Computed values

| Crystal | Space group | System | measured | Functional | Volume [Å³ per atom] |
|---|---|---|---|---|---|
| MnFe3Al2 | Cmmm | - | - | DFT (PBEsol) | 11.0 |
| MgPb4S4Se | C2/m | - | - | DFT (r2SCAN) | 25.6 |
| InMg | P4/mmm | - | volume = 23.03 Å³/atom (diffraction) | SevenNet-0 (machine-learned potential) | 23.7 |
| CdMgS3Sn | P3m1 | - | - | r2SCAN+D3(BJ) | 20.6 |
| L12 titanium trialuminide | - | - | - | SevenNet-0 (machine-learned potential) | 15.8 |
| stannite-type CdCu2SnTe4 | - | uniaxial strain ε = +2.25% along [100] | - | DFT-LDA | 28.4 |
| Pb4Ge3Sn | R3m | - | - | rev-vdW-DF2 | 35.4 |
| MgPd3Au2 | P-3m1 | - | - | EAM (force field) | 16.6 |
| ordered ZrW0.5Mo0.5 | P4mm | - | - | DFT-LDA | 17.9 |
| IrPt | Pmma | - | - | DFT (r2SCAN) | 14.8 |
| MoNbTa4 | P3m1 | - | - | DFT (r2SCAN) | 17.6 |
| AgLuSSe | R-3m | - | - | DFT-LDA | 21.0 |
| CoO12Y6 | R-3 | - | - | DFT (r2SCAN) | 13.1 |
| AgCu4Zr | F-43m | - | - | vdW-DF3-opt2 | 13.8 |
| ordered Mg0.5Zn0.5S0.5Se0.5 | R3m | biaxially strained by -1.6% in the (10-10) plane | - | DFT (PBEsol) | 22.1 |
| ordered LaZn0.5Cd0.5 | Pmm2 | - | - | DFT (r2SCAN) | 27.8 |